DFT results

Compound & Symmetry & System & Theory & Remark & Result & experimental value \\
\hline
Re₃B & Cmcm & - & PBEsol & - & V/N 12.2 A^3/atom & volume 12.21 Å³/atom (diffraction) \\
BiCs₃SbCl₉ & P3m1 & - & PBEsol & - & electron band mass 0.52 m_0 & - \\
SiGe & P2/c & +3% biaxial strain in the (001) plane & PET-MAD-S 1.6 (machine-learned potential) & - & energy relative to the unstrained structure 15.35 meV atom⁻¹; mean in-plane stress σ_∥ (positive = tensile) 4.598 GPa & - \\
Ta2VCN2 & P3m1 & - & PBEsol & doubtful & out-of-plane (c-axis) ρλ product 112.7 10⁻¹⁶ Ω m² & - \\
BiSbSTe₂ & - & nanosheet, biaxial in-plane strain ε = +1.5% & HSE06@PBE & doubtful & CBM depth below vacuum 4.36 eV & - \\
SnPbGe2 & P-4m2 & - & PBEsol & doubtful & near-Fermi-level density of states (DOS, window half-width ≈ 0.2 eV) 0.106 states/eV per atom & - \\
NiCo₂Fe & P2/m & - & EAM (force field) & - & bulk modulus 164 GPa & - \\
Cd₃MgO₄ & Cm & - & r²SCAN & - & V/N 15.1 A^3/atom & - \\
VTiTa₂C₄ & C2/m & uniaxial strain ε = -1.2% along [010] & PBE & - & calculated band gap E_g 0.00 eV & - \\
NaYS₂ (sodium yttrium sulfide) & R3̄m & - & GLLB-SC & - & calculated minimum direct band gap 5.159 eV & - \\
MoV₃O₆ & R3 & - & PBEsol & - & V/N 9.7 A^3/atom & - \\
BiSbSe₂Te & - & nanosheet, biaxial in-plane strain ε = +1.5% & rSCAN & - & ionization energy 5.92 eV & - \\
SnSi₂O₆ & C2 & - & r²SCAN & doubtful: it includes the strain energy of another functional's geometry & ΔH_f -2.53 eV per atom & - \\
CoTi & Pm3̄m & biaxially strained by +1.5% in the (001) plane & PBEsol & without LO-TO splitting & highest-frequency Γ mode without LO–TO splitting 228 cm⁻¹ & - \\
Hg₄Cd₄Te₇Se & P3m1 & biaxially strained by +2.4% in the (101̄0) plane & SevenNet-l3i5 (machine-learned potential) & - & V/N 36.8 A^3/atom & - \\
HgSb₃ & Pm3̄m & - & LDA & - & near-Fermi-level density of states (DOS, window half-width ≈ 0.2 eV) 0.677 states/eV per atom & - \\
FeRuLa₂Si₂ & P4̄m2 & - & PET-OMat-S (machine-learned potential) & - & second-order elastic constant C44 18.96 GPa & - \\
Cu2InGaO4 & P-3m1 & - & PBE & - & V/N 12.8 A^3/atom & - \\
GaN & P63/mmc & - & PBE & - & V/N 10.0 A^3/atom & GaN (P63mc): volume 11.52 Å³/atom (diffraction) \\
monoclinic silver orthovanadate & - & biaxially strained by +3% in the (001) plane & PBEsol & - & V/N 14.4 A^3/atom & unstrained Ag3VO4 (C2/c): volume 14.55 Å³/atom (153 K, diffraction) \\
PNbS₄ & P6̄m2 & - & PBE+D3(BJ) & - & near-Fermi-level density of states (DOS, window half-width ≈ 0.2 eV) 0.612 states/eV per atom & - \\
Al2SeS & P-6m2 & - & PBE+D3(BJ) & - & mass per unit volume 2.984 g/cm³; mean distance to the closest neighbouring atom 2.382 Å; cell length a 3.637 Å; c-axis length 16.03 Å; mean Al-site bond distance (CN = 4) 2.428 Å & - \\
SnCuLi₂ & F4̄3m & constrained to the Li₂AuSn lattice & PET-OMat-S (machine-learned potential) & - & lowest optical phonon frequency at Γ (imaginary shown as negative) 101.9 cm⁻¹ & - \\
NbP (niobium monophosphide) & P6₃/mmc & input structure: wurtzite (B4) & PBEsol & doubtful: the k-mesh, or the interpolation on it, may be too coarse & near-Fermi-level density of states (DOS, window half-width ≈ 0.2 eV) 0.527 states/eV per atom; Fermi velocity averaged over the Fermi surface 3.360 10⁵ m/s & - \\